Calculated properties

| compound | space group | system | functional | remark | result | measured |
|---|---|---|---|---|---|---|
| SnCo₂Mn | Fm3̄m, no. 225 | +3% uniaxial strain along [110], other dimensions held | SevenNet-l3i5 (machine-learned potential) | without LO-TO splitting | maximum zone-center phonon frequency (no LO-TO splitting) 204 cm⁻¹ | - |
| Ru₂YCaSi₂ | P4mm, no. 99 | - | DFT (PBEsol) | - | density of states within about 0.2 eV of the Fermi energy 0.603 states/eV per atom; Voigt–Reuss–Hill shear modulus 55.28 GPa; polycrystalline Young's modulus (Hill) 138.5 GPa; C11 213.9 GPa; C12 76.06 GPa; C13 52.22 GPa | - |
| Ga₃Ni₄Ge | P4/mmm, no. 123 | - | DFT (PBEsol) | - | bulk modulus 170 GPa | - |
| AuHf₄C₂S | P6̄m2, no. 187 | - | MACE-MPA-0 (machine-learned potential) | - | Voigt–Reuss–Hill shear modulus 82.10 GPa; polycrystalline Young's modulus (Hill) 211.0 GPa; C11 287.9 GPa; C12 104.1 GPa; C13 110.5 GPa; C33 250.5 GPa | - |
| face-centered cubic gold | - | +0.75% uniaxial strain along [111] | optB86b-vdW | - | in-plane ρλ product 8.471 10⁻¹⁶ Ω m²; product of resistivity and electron mean free path along the c direction 8.537 10⁻¹⁶ Ω m² | - |
| Ga₃PO₇ | R3m, no. 160 | - | DFT (r2SCAN) | - | lowest ω_opt(Γ) (< 0 if imaginary) 66.87 cm⁻¹; average κL at 300 K 7.536 W m⁻¹ K⁻¹ | - |
| Ti2NbCu6 | P6/mmm | - | DFT (r2SCAN) | - | ρab (phonon-limited, 300 K) 27.13 μΩ-cm; phonon-limited electrical resistivity ρc at 300 K 13.25 μΩ-cm; electron-phonon mass enhancement parameter λ 0.367; electronic mean free path ℓ at 300 K 6.289 nm | - |
| ordered In₀.₂₅Ga₀.₂₅Al₀.₅P | Amm2, no. 38 | +1% biaxial strain in the (001) plane, other dimensions held | hybrid DFT (HSE06) | - | theoretical minimum direct band gap 2.169 eV | - |
| stannite-type copper zinc tin sulfide | - | +2.25% uniaxial strain along [100] | DFT (LDA) | - | mean atomic volume 19.0 Å³/atom | unstrained Cu2ZnSnS4 (I-4): volume 20.02 Å³/atom (293 K, diffraction) |
| ZrIr2Ga | I4/mmm | on the lattice of TiIr2Ga | DFT (PBEsol) | - | intrinsic resistivity at 300 K 8.7 μΩ-cm | - |
| W₅Nb₃ | Pmm2, no. 25 | - | DFT (r2SCAN) | - | density of states within about 0.2 eV of the Fermi energy 0.764 states/eV per atom | - |
| RePtMo2S8 | P-6m2 | - | r2SCAN+D3(BJ) | - | density of states within about 0.4 eV of the Fermi energy 0.394 states/eV per atom; spin polarization ratio near the Fermi energy 17.07 %; Voigt–Reuss–Hill shear modulus 24.25 GPa; polycrystalline Young's modulus (Hill) 63.02 GPa; C11 143.7 GPa; C12 84.38 GPa | - |